When Ti3MoPd2 [P-3m1] (at 16 GPa) is calculated with r²SCAN, the volume per atom is 14.4 A^3/atom.

We ran r²SCAN on TiAu6Pb [C2/m] and found that its volume per atom is 19.2 A^3/atom.

When Sn1 Ti3 [Pm$\bar{3}$m, No. 221] is calculated with r²SCAN, the volume per atom is 17.9 A^3/atom.

We ran LDA on rock salt BaS [Fm$\bar{3}$m, No. 225] and found that its volume per atom is 31.1 A^3/atom. In the lab, BaS (Fm-3m) shows a volume of 32.58 Å³/atom (diffraction).

When Al1 Cu1 Fe1 Ti1 [F$\bar{4}$3m, No. 216] is calculated with PET-OMat-S (machine-learned potential), the volume per atom is 13.1 A^3/atom.

We ran r²SCAN on Ca2 Ir3 Si1 [R$\bar{3}$m, No. 166] and found that its volume per atom is 17.3 A^3/atom.

We ran PBEsol on C1 Ge9 Si2 [P3m1, No. 156] and found that its volume per atom is 20.6 A^3/atom.

We ran r²SCAN on Co1 O6 P2 [P$\bar{3}$1m, No. 162] (remark: not the ground state) and found that its volume per atom is 8.6 A^3/atom. As measured, Co1 O6 P2 (C2/c) has a volume of 11.84 Å³/atom (diffraction).

We ran PBEsol on Cd1 Pb2 Se4 Sn1 [Cmmm, No. 65] and found that its volume per atom is 26.3 A^3/atom.

We ran PBEsol on B1 C1 Hf6 Si2 [C2/m, No. 12] and found that its volume per atom is 16.6 A^3/atom.

When Nb2 Ta9 [C2/m, No. 12] is calculated with PET-OMAD-S (machine-learned potential), the volume per atom is 17.6 A^3/atom.

We ran r²SCAN on MgLi2GeSe4 [I-42m] and found that its volume per atom is 24.0 A^3/atom.

We ran LDA on Mg2Pt2ZnIn [P-4m2] (at 4 GPa) and found that its volume per atom is 18.4 A^3/atom.

We ran PBEsol on Al1 Au4 Ga1 [Pmc2$_{1}$, No. 26] and found that its volume per atom is 16.5 A^3/atom.

We ran PBEsol on C14 YOs$_{2}$ [P6$_{3}$/mmc, No. 194] ((0001) biaxial strain, ε = +3.6%) and found that its volume per atom is 18.0 A^3/atom.

We ran PET-OMat-S (machine-learned potential) on Mo1 Ni8 [I4/mmm, No. 139] and found that its volume per atom is 11.2 A^3/atom.

When Au2 Si1 [Fm$\bar{3}$m, No. 225] is calculated with SCAN, the volume per atom is 17.2 A^3/atom.

We ran PET-OMat-S (machine-learned potential) on Ag1 Hg2 In1 S2 Se2 [P1, No. 1] and found that its volume per atom is 27.9 A^3/atom.

We ran HSE06 on Ca1 Cu4 Mg4 Sr1 [P$\bar{1}$, No. 2] and found that its volume per atom is 22.8 A^3/atom.

We ran HSE06 on C [C2/m, No. 12] and found that its volume per atom is 6.0 A^3/atom. Experiment gives C (Fd-3m) a volume of 5.67 Å³/atom (323 K, diffraction).

We ran BEEF-vdW on In9GaPb2 [P4/mmm] (+1% biaxial strain in the (010) plane) and found that its volume per atom is 29.4 A^3/atom.

We ran HSE06 on WMo7 [Fm-3m] and found that its volume per atom is 15.7 A^3/atom.

We ran PET-OMat-S (machine-learned potential) on Nb1 O4 V1 [Cmmm, No. 65] and found that its volume per atom is 11.6 A^3/atom.

When Y2O2Te [I4/mmm] (+1% biaxial strain in the (110) plane) is calculated with PET-OMat-S (machine-learned potential), the volume per atom is 19.6 A^3/atom.

When Hf3ZrRu4 [Fmmm] is calculated with PBEsol, the volume per atom is 16.6 A^3/atom.

When La2Fe2O3S2 [I4/mmm] (+2.4% uniaxial strain along [110]) is calculated with PBEsol, the volume per atom is 15.6 A^3/atom.

We ran HSE06 on Ni2 Si2 Zr1 [I4/mmm, No. 139] ((100) biaxial strain, ε = -2%) and found that its volume per atom is 13.2 A^3/atom. Experimentally, unstrained Ni2 Si2 Zr1 (I4/mmm) has a volume of 13.61 Å³/atom (diffraction).

When Fe1 Pt1 Ta1 Ti1 [F$\bar{4}$3m, No. 216] is calculated with r²SCAN, the volume per atom is 15.3 A^3/atom.

We ran r²SCAN on O2 Y1 [P4$_{2}$/mnm, No. 136] and found that its volume per atom is 15.7 A^3/atom. Measurements on O2 Y1 (P21/c) find a volume of 17.16 Å³/atom (diffraction).

We ran SevenNet-0 (machine-learned potential) on Fe5Ga2Si [I4/mmm] and found that its volume per atom is 11.7 A^3/atom.

We ran r²SCAN on Lu2 S1 Te1 [P6$_{3}$/mmc, No. 194] and found that its volume per atom is 22.9 A^3/atom.

When C3 Cr2 Ti2 [C2/m, No. 12] is calculated with r²SCAN, the volume per atom is 10.5 A^3/atom.